With r2SCAN+D3(BJ), we obtain for a sheet of monoclinic SnGeSe4 (P2/m, No. 10) (1L nanosheet) an energy of formation of -0.2 eV/atom.
With PET-MAD-S 1.6 (machine-learned potential), we obtain for orthorhombic CuAl5 (Cmmm, No. 65) an energy of formation of 0.0 eV/atom.
Calculations on hexagonal Y4As2S3 (P-6m2, No. 187) with PET-OMat-S (machine-learned potential) yield an energy of formation of -1.6 eV/atom.
Experimentally, AuBr (P42/ncm) has a formation enthalpy of -14 kJ/mol, or -0.07255 eV/atom (powder, 298.15 K, evaluated thermochemical table). Calculations on AuBr (P42/ncm) with rSCAN (remark: doubtful: it includes the strain energy of another functional's geometry) yield an energy of formation of -0.2 eV/atom.
With LDA, we obtain for monoclinic Fe2MoNi2 (C2/m, No. 12) (remark: doubtful: it includes the strain energy of another functional's geometry) an energy of formation of 0.1 eV/atom.
With revTPSS, we obtain for hexagonal TiRe2 (P63/mmc, No. 194) (remark: doubtful: it includes the strain energy of another functional's geometry) an energy of formation of -0.2 eV/atom.
Calculations on Cd2ZnS2Se (P3m1) with GGA-PBEsol (remark: doubtful: it includes the strain energy of another functional's geometry) yield an energy of formation of -0.6 eV/atom.
In the lab, CaMg2 (P63/mmc) shows a formation enthalpy of -9.7 kcal/mol, or -0.14 eV/atom (298 K). Calculations on CaMg2 (P63/mmc) with PBEsol+D3(BJ) (remark: doubtful: it includes the strain energy of another functional's geometry) yield an energy of formation of -0.1 eV/atom.
Calculations on monoclinic Ta3Nb3C2N4 (C2, No. 5) with PET-OMat-S (machine-learned potential) yield an energy of formation of -0.8 eV/atom.
In the lab, NiTi2 (Fd-3m) shows a formation enthalpy of -20 kcal/mol (298 K). Calculations on cubic NiTi2 (Fm-3m, No. 225) with PET-OMat-S (machine-learned potential) yield an energy of formation of 0.0 eV/atom.
Calculations on triclinic Pd2AsP3 (P1, No. 1) with PET-OMat-S (machine-learned potential) yield an energy of formation of -0.4 eV/atom.
Calculations on a sheet of CdTiCl6 (C2) (1 layer) with LDA (remark: doubtful: it includes the strain energy of another functional's geometry) yield an energy of formation of -1.5 eV/atom.